Computed values

sodium gallium oxide Na<sub>3</sub>Ga<sub>5</sub>O<sub>9</sub> (space group C2) by r²SCAN -> magnetization M 0.00 μ_B/atom
silver chromium fluoride AgCrF<sub>5</sub> (space group C2/c) by r²SCAN+U -> theoretical density 4.59 g/cc, formation energy ΔE<sub>cp</sub> relative to the most competing phases 14 meV atom⁻¹
EuYbGa4 (space group P-6m2) by r²SCAN -> theoretical density 7.88 g/cc, formation energy ΔE<sub>cp</sub> relative to the most competing phases 4 meV atom⁻¹, cohesive energy 3.24 eV/atom, N(E<sub>F</sub>) 0.23 per eV per atom
Ti-Ga compound Ti<sub>2</sub>Ga (space group P6<sub>3</sub>/mmc) by r²SCAN -> largest local moment 1.11 Bohr magnetons, spontaneous magnetization 0.23 T, absolute DOS spin polarization at E<sub>F</sub> 56 %, E(lowest non-FM order) − E(FM) 30 meV per magnetic atom
PuO3 (space group Pm-3m) by r²SCAN -> ΔE<sub>f</sub> -2.46 eV/atom
chromium vanadium oxide CrV<sub>5</sub>O<sub>10</sub> (space group P-1) by r²SCAN+U -> computed electronic band gap 0.51 eV
tetragonal Zn<sub>2</sub>TiO<sub>4</sub> by DD-r²SCANH with spin-orbit coupling -> computed electronic band gap 4.81 eV [experimental value: Zn2TiO4 (cubic inverse spinel, Fd-3m): optical gap 3.56 eV (direct Tauc plot, phase assigned within multiphase powder, diffuse reflectance Tauc plot)]
Ca<sub>3</sub>Al<sub>2</sub>Te<sub>2</sub>O<sub>12</sub> (space group P1) by r²SCAN -> mean atomic volume 11.2 Å^3/atom
Sr2La2CoW2O12 (space group R-3m) by r²SCAN+U -> mean atomic volume 12.7 Å^3/atom
bismuth manganese telluride Bi<sub>2</sub>MnTe<sub>4</sub> (space group R-3m) by r²SCAN -> mean atomic volume 33.2 Å^3/atom [experimental value: volume 31.69 Å³/atom (diffraction)]
scacchite (MnCl<sub>2</sub>), double counting: following, kelvin: 600 by PBEsol+DMFT at 600 K, paramagnetic -> paramagnetic DFT+DMFT gap 5.4 eV, largest persistent on-site moment along one axis in the paramagnetic DMFT solution 4.9 Bohr magnetons, largest single-axis instantaneous local moment from dynamical mean-field theory 4.88 Bohr magnetons
Sr2Cu3As4 (space group P-4m2) by r²SCAN -> ΔE<sub>f</sub> -0.65 eV/atom